compound & space group & method & volume per atom [Å³/atom] & measured \\
\hline
ScBiO$_3$ & Pm$\bar{3}$m & PBEsol & 13.1 & ScBiO3 (C2): volume 13.73 Å³/atom (diffraction) \\
Nb2Ta2CN3 & Cmmm & PET-MAD-S 1.6 (machine-learned potential) & 10.9 & - \\